Calculated properties

Crystal & Symmetry & System & Method & Remark & Result & observed \\
\hline
ordered AlIn$_{0.5}$Ga$_{0.5}$O$_{3}$ & P-3m1, no. 164 & (10-10) face, 8.2 Å thick film & HSE06@PBE & - & calculated electronic band gap 3.4 eV & - \\
Li$_{4}$Ag$_{2}$PbBi & R3m, no. 160 & (11-20) face, 4.7 Å thick film & PET-OMAD-S (machine-learned potential) & - & surface energy σ 0.5 J m⁻² & - \\
zinc-blende InP & F-43m & (110) surface, 6.2 Å film & DFT-PBE & - & electron affinity (EA) 4.5 eV & electron affinity 4.38 eV (single crystal, (110) face, photoelectric threshold minus gap) \\
ScTaO4 & Pc & neutral Ta vacancy, 24-atom cell, from the pure elements & DFT (LDA) & - & E$_{f}$ 15.0 eV & - \\
ferroelectric sodium nitrite & - & (010) face, 8.1 Å thick film & PBE0@PBE & - & electron affinity (EA) 3.4 eV & - \\
Fe$_{2}$Co$_{3}$Ni$_{3}$ & P-4m2, no. 115 & O$_{i}^{0}$, 32-atom simulation cell & DFT (LDA) & - & D(E) averaged from about 0.4 eV below to about 0.4 eV above E$_{F}$ 1.030 states/eV per atom; spin polarisation of the electronic states near the Fermi level -22.81 %; net spin magnetization integrated over the cell 44.11 Bohr magnetons; maximum local spin moment 2.532 Bohr magnetons & - \\
Ta$_{3}$CN$_{2}$ & Amm2, no. 38 & Bi$_{Ta}$ (3-fold site), Bi doping level: 16.7% & DFT-PBE & - & unit-cell edge length a 2.901 Å; unit-cell edge length b 9.523 Å; cell parameter along the c axis 5.409 Å; mean dopant-site bond length (CN = 3) 2.466 Å; per-atom volume change ΔV/V$_{0}$ 5.622 % & - \\
LaSi & Cmcm & - & DFT-r2SCAN & - & D(E) averaged from about 0.2 eV below to about 0.2 eV above E$_{F}$ 0.686 states/eV per atom & - \\
TiCuAl$_{2}$ & P4/mmm, no. 123 & (110) face, 4.0 Å thick film & rev-vdW-DF2 & doubtful: it includes the strain energy of another functional's geometry & surface energy σ 1.6 J m⁻² & - \\
NaBiSSe & Pmn2$_{1}$, no. 31 & (100) face, 8.4 Å thick film & DFT-PBE & - & electron affinity (EA) 3.9 eV & - \\
barium diselenide & C2/c, no. 15 & - & DFT (LDA) & - & m$_{e}$* 0.14 m₀ & - \\
gallium phosphide & R-3m, no. 166 & (0001) face, 6.4 Å thick film & DFT-r2SCAN & - & electron affinity (EA) 2.8 eV & GaP (cubic, F-43m): electron affinity 3.8 eV \\
LaNiBP & P4/nmm, no. 129 & - & MACE-MPA-0 (machine-learned potential) & - & softest optical mode frequency at q = 0 (negative if unstable) 65.42 cm-1 & - \\
1T-tin disulfide & - & Sb$_{Sn}$, doped at 1 in 9, biaxially strained by -1.2% in the (0001) plane & PBE+D3(BJ) & - & unit-cell edge length a 3.623 Å; cell parameter along the c axis 5.855 Å; mean dopant-site bond length (CN = 6) 2.616 Å; per-atom volume change ΔV/V$_{0}$ -0.068 % & - \\
Bi$_{3}$SbAs$_{2}$Se$_{3}$Te$_{6}$ & - & free-standing 2D crystal & DFT (LDA) & doubtful & electron affinity (EA) 5.0 eV & - \\
Hf$_{2}$ZrSe$_{4}$Te$_{2}$ & C2/m, no. 12 & free-standing 2D crystal, 1 ML & r2SCAN+rVV10 & doubtful: so small a gap may close between the k-points & calculated electronic band gap 0.0 eV & - \\
ordered Ge$_{0.5}$Si$_{0.5}$O$_{2}$ & P2$_{1}$, no. 4 & (001) face, 21.1 Å thick film & vdW-DF-C09 & doubtful: it includes the strain energy of another functional's geometry & surface energy σ 1.6 J m⁻² & - \\
SbPO$_{5}$ & C2/c, no. 15 & - & DFT-PBE & - & unit-cell edge length a 6.887 Å; unit-cell edge length b 8.207 Å; cell parameter along the c axis 7.124 Å; mass per unit volume 4.276 g/cc; average nearest-neighbor distance 1.665 Å; lattice parameter β (conventional cell) 116.1 degrees & a = 6.791, b = 8.033, c = 7.046 Å (diffraction structure determination, on the paper's own axes) \\
stishovite (SiO2) & P42/mnm & (001) surface, 6.7 Å film & HSE06@PBE & - & ionization potential 8.2 eV & SiO2 (amorphous): ionisation energy 9.4 eV \\
SnPb$_{2}$CGe$_{2}$ & C2, no. 5 & - & DFT-PBEsol & - & D(E) averaged from about 0.4 eV below to about 0.4 eV above E$_{F}$ 0.251 states/eV per atom; energy of mixing ΔE$_{mix}$ (reference states: Sn$_{3}$CGe$_{2}$ and Pb$_{3}$CGe$_{2}$, both in space group I-4m2) -2.411 meV atom⁻¹ & - \\
cotunnite strontium fluoride & - & (010) face, 7.5 Å thick film & DFT-PBEsol & - & calculated lowest direct bandgap 6.175 eV & - \\
CsSnI2Cl & P4/mmm & - & revTPSS & doubtful: it includes the strain energy of another functional's geometry & energy of mixing ΔE$_{mix}$ (reference states: CsSnI$_{3}$ and CsSnCl$_{3}$, both in space group Pm-3m) 7.957 meV atom⁻¹ & - \\
ordered Cd$_{0.5}$Hg$_{0.5}$S & P3m1, no. 156 & (11-20) face, 6.2 Å thick film & rev-vdW-DF2 & - & calculated lowest direct bandgap 1.516 eV & - \\
CoFe & - & (110) surface slab, thickness of about 10 Å, with substitution of the outermost Fe by Mo & DFT-PBEsol & - & D(E) averaged from about 0.2 eV below to about 0.2 eV above E$_{F}$ 1.150 states/eV per atom; spin polarisation of the electronic states near the Fermi level -18.91 %; maximum local spin moment 2.711 Bohr magnetons & - \\
Sr2HfTiO6 & Fm-3m & - & HSE03 & doubtful: it includes the strain energy of another functional's geometry & energy of mixing ΔE$_{mix}$ (reference states: SrTiO$_{3}$ and SrHfO$_{3}$, both in space group Pm-3m) 2.242 meV atom⁻¹ & - \\
ScCu$_{2}$N$_{2}$I & P-6m2, no. 187 & V$_{Cu}^{0}$, 24-atom simulation cell & DFT-PBEsol & - & D(E) averaged from about 0.4 eV below to about 0.4 eV above E$_{F}$ 0.704 states/eV per atom & - \\
Ge$_{2}$NPO & Cc, no. 9 & (010) face, 12.4 Å thick film & HSE06@PBE & - & electron affinity (EA) 4.0 eV & - \\
AlGaO$_{3}$ & R-3, no. 148 & - & PBE+D3 & doubtful: it includes the strain energy of another functional's geometry & energy of mixing ΔE$_{mix}$ (reference states: Al$_{2}$O$_{3}$ and Ga$_{2}$O$_{3}$, both in space group R-3) -1.677 meV atom⁻¹ & - \\
tohdite (HAl$_{5}$O$_{8}$) & - & Zn$_{Al}$ (site 1 of 3), site fraction 1/10 & r2SCAN+rVV10 & - & net spin magnetization integrated over the cell 1 Bohr magnetons; maximum local spin moment 0.227 Bohr magnetons & - \\
CdMnTe$_{2}$ & P-3m1, no. 164 & - & DFT-PBEsol & - & formation energy from the elements -0.1 eV per atom & - \\
ordered PtS$_{0.5}$Se$_{1.5}$ & P3m1, no. 156 & - & r2SCAN+rVV10 & doubtful: it includes the strain energy of another functional's geometry & formation energy from the elements -0.4 eV per atom & - \\
VCoSi & Pnma, no. 62 & - & BLYP & - & D(E) averaged from about 0.4 eV below to about 0.4 eV above E$_{F}$ 0.755 states/eV per atom & - \\